DFT results

| crystal | space group | case | experimental value | method | result |
|---|---|---|---|---|---|
| BaCu4Te2 | Cmmm, No. 65 | (061) surface plane | - | PBEsol | WF 3.5 eV |
| Li5Te4F | I-4 | - | - | r2SCAN+rVV10 | a-axis plasma energy ħω_p 1.00 eV; plasma frequency ωp along b 1.00 eV; plasma energy along the c direction 9.03 eV; maximum plasma frequency over all directions 9.03 eV |
| LiMgTaO3 | Imm2, No. 44 | - | - | r2SCAN+rVV10, from the optical spectrum | Drude plasma frequency 3.35 eV |
| PdCu3 | I4/mmm | spin-orbit: if heavy | - | phonons alone in r2SCAN, at 300 K | ρph(300 K) 3.61 uOhm cm; electronic mean free path ℓ at T = 300 K from r²SCAN, with any spin–orbit coupling correction included 35.9 nm |
| Sr2RhCd | Fm-3m, No. 225 | (331) surface plane | - | r2SCAN | specific surface energy 0.4 J/m^2 |
| HgZn2Se3 | Cc, No. 9 | - | - | r2SCAN | ΔEf -0.6 eV atom⁻¹ |
| Y4C7 | P21/c, No. 14 | - | - | HSE06 | ΔEf -0.4 eV atom⁻¹ |
| MgNi | Pm-3m, No. 221 | (211) surface plane | - | r2SCAN | specific surface energy 1.6 J/m^2 |
| La3BiO7 | Cmcm, No. 63 | temperature: 900, bands: hse06, carriers: electrons, doping: 19 | - | strained cells' levels (r2SCAN, without spin-orbit coupling) | electron deformation potential 3.7 eV |
| Rb3C6F2 | P-3m1 | - | - | r2SCAN | minimum ħω_p over polarizations 1.09 eV; ratio of the two largest principal plasma energies (smaller/larger) 1; total solar absorptance of a smooth, flat surface 53 %; light transmittance τv of a layer of thickness 10 nm under daylight illumination 95 %; localized surface plasmon resonance quality factor −ε1/ε2 at 633 nm 0.88; reflectance at 633 nm 56 % |
| monoclinic Co4Al13 | C2/m, No. 12 | (010) surface plane, no spin | - | r2SCAN | WF 4.3 eV |
| SbAsO4 | P-1, No. 2 | - | SbAsO4 (P21/m): volume = 14.65 Å³/atom (diffraction) | r2SCAN+rVV10 | atomic volume 14 Å3/atom |
| Be2Ge5N8 | P21/m, No. 11 | - | - | PBEsol | bulk elastic modulus 159 GPa |
| ordered Hf0.5Zr0.5O2 | P2/c, No. 13 | - | - | r2SCAN | theoretical density 7.47 g cm⁻³; energy relative to competing phases 34 meV atom⁻¹; E_coh 7.64 eV atom⁻¹ |
| ReB3 | P63/mmc, No. 194 | - | - | r2SCAN | atomic volume 8 Å3/atom |
| CaMgPd2 | Fm-3m, No. 225 | - | - | r2SCAN | theoretical density 6.20 g cm⁻³; energy relative to competing phases 76 meV atom⁻¹; E_coh 3.62 eV atom⁻¹; density of states at the Fermi level 0.37 per eV per atom |